DFT results

Crystal  Symmetry  System  Functional  Remark  Result  experiment
SrMg₂Ag₂Sn₂  #166  -  DFT-PBEsol  -  min. optical phonon freq. at Γ (imag. as negative) 47.42 cm-1  -
In₄AsP₃S₄  #8  -  DFT-HSE06  doubtful: it includes the strain energy of another functional's geometry  E_f -0.30 eV per atom  -
B₂S₂O₉  #5  nanosheet, layer number N = 1  r2SCAN+D3(BJ)  -  cleavage energy 0.21 J m-2  -
Fr₃TeSe  #143  substitutional Sb impurity at the Se site (SbSe), 1/6 substitution  TM  -  net spin magnetic moment per cell 1 Bohr magnetons; maximum site-projected spin moment 0.251 Bohr magnetons  -
LaCr₆S₈  #148  -  PBEsol+DMFT  -  largest long-lived d-shell local moment in the paramagnetic state 0.263 Bohr magnetons; largest equal-time local magnetic moment of any d shell 1.902 Bohr magnetons  -
Pt₂Cu₄Al₉  #146  substitutional Pb impurity at the Pt site (PbPt) (site 2 of 2), 1/4 substitution  DFT-r2SCAN  -  density of states within about 0.4 eV of the Fermi energy 0.262 states/eV per atom  -
SrInClBr₂(0 1 0) slab  #11  7.1 Å thick  DFT-HSE06  -  calculated band gap 4.19 eV  -
rocksalt gallium arsenide  -  -  DFT-HSE06  -  mean atomic volume 18.9 A^3/atom  GaAs (F-43m): volume = 22.59 Å³/atom (diffraction)
Cu₂GeS₃ (copper germanium sulfide)  #44  -  DFT-HSE06  doubtful  calculated E_g (direct) 0.646 eV  Cu2GeS3 (Cc): band gap = 1.59 eV (exciton photoluminescence)
γ2-Mn₅Al₈  -  substitutional Sb impurity at the Al site (SbAl) (next to 7 Al and 5 Mn), 1/16 substitution  DFT-HSE06  -  density of states within about 0.4 eV of the Fermi energy 0.358 states/eV per atom; spin polarization near the Fermi level -17.70 %; net spin magnetic moment per cell 32.8 Bohr magnetons; maximum site-projected spin moment 3.674 Bohr magnetons  -
La₂Zr₃Zn₂(112̄0) slab  #160  10.2 Å thick  DFT-r2SCAN  -  density of states within about 0.2 eV of the Fermi energy 1.073 states/eV per atom  -
W₂RuNi  #123  substitutional Cu impurity at the Ru site (CuRu), 1/8 substitution  DFT (LDA)  -  density of states within about 0.4 eV of the Fermi energy 0.639 states/eV per atom  -